DFT results

- zinc blende Si0.5Sn0.5: GW (G0W0@PBE) theoretical band gap 0.9 eV
- InGaSe2, sheet, +1.6% uniaxial strain in its plane, at right angles to a shortest lattice vector: SCAN theoretical band gap 1.6 eV
- rhombohedral C1 Hf2 Si1 (R-3m, no. 166), +2.25% shear strain between [11-20] and [0001]: PBE theoretical band gap 0.0 eV
- cubic potassium tetrahydroborate (F-43m, no. 216): r2SCAN theoretical band gap 6.6 eV
- hexagonal C1 Ca1 F1 K1 O3 (P-6m2, no. 187), on the lattice of KSrCO3F: HSE06 theoretical band gap 5.6 eV
- trigonal Be2 I1 Sb1 (P3m1, no. 156): HSE06 theoretical band gap 1.0 eV
- hexagonal Al1 N2 P1 (P-6m2, no. 187): HSE06 theoretical band gap 0.0 eV
- MgO (Fm-3m), -2.4% uniaxial strain along [111], other dimensions held: PBE0@PBE theoretical band gap 7.7 eV; vs expt.: unstrained MgO (rock-salt, Fm-3m): band gap = 7.8 eV (approximate)
- 2H-SiC (P63mc), -1% uniaxial strain along [1-100]: GW (G0W0@LDA) theoretical band gap 3.1 eV; vs expt.: unstrained SiC (2H, P63mc): band gap = 3.3 eV
- tetragonal Ti2Ta2NbIr5 intermetallic (P4/mmm, no. 123): PBE theoretical band gap 0.0 eV
- HfNiSi (F-43m), +1.5% biaxial strain in the (001) plane: GW (G0W0@PBE) theoretical band gap 1.2 eV
- monoclinic bismuth gold copper sulfide (Bi2AuCuS4) (Pm, no. 6), +1.5% biaxial strain in the (001) plane, other dimensions held: PBEsol (remark: doubtful: the gap is so narrow that the bands may be crossed or inverted) theoretical band gap 0.1 eV
- H2CdGeO4 (Pm), -3% biaxial strain in the (001) plane: r2SCAN theoretical band gap 2.1 eV
- MoSn2Se6 (C2/m), on the lattice of MoSn2S6: HSE06 theoretical band gap 0.0 eV
- tetragonal tantala (Ta2O5) (I4/mmm, no. 139): PBEsol theoretical band gap 1.6 eV; vs expt.: Ta2O5 (phase not stated): band gap = 4.2 eV (300 K)
- RbAu3Se2 (P-3m1): PBE theoretical band gap 1.1 eV
- low quartz (silicon dioxide), -1.5% biaxial strain in the (11-20) plane: HSE03 theoretical band gap 7.5 eV; vs expt.: unstrained SiO2 (quartz, P3121): band gap = 9.0 eV (approximate)
- tetragonal C3 Ge1 Pb4 (P-4m2, no. 115), -3% biaxial strain in the (001) plane: r2SCAN theoretical band gap 0.0 eV
- tetragonal RuRhAl2 intermetallic (P4/mmm, no. 123), +2% uniaxial strain along [110], other dimensions held: TPSS theoretical band gap 0.0 eV
- molybdenum (Mo), started as Fmmm: revTPSS theoretical band gap 0.0 eV; vs expt.: band gap = 0 eV (a metal, no gap)
- tetragonal strontium magnesium tungstate: PBE theoretical band gap 3.0 eV; vs expt.: optical gap = 3.6 eV (onset of absorption, approximate)
- cubic BaTiO3 (Pm-3m), -1.6% biaxial strain in the (001) plane: HSE06 theoretical band gap 3.1 eV; vs expt.: unstrained BaTiO3 (Pm-3m): band gap = 3.41 eV (thermal gap from high-temperature equilibrium conductivity (above 600 C), conductivity minimum vs PO2)
- c-sodium thioantimonate, -1% uniaxial strain along [111]: PBEsol theoretical band gap 1.8 eV
- orthorhombic ordered W0.25Mo0.75Te2 (Imm2, no. 44), +3% biaxial strain in the (010) plane, other dimensions held: LDA theoretical band gap 0.5 eV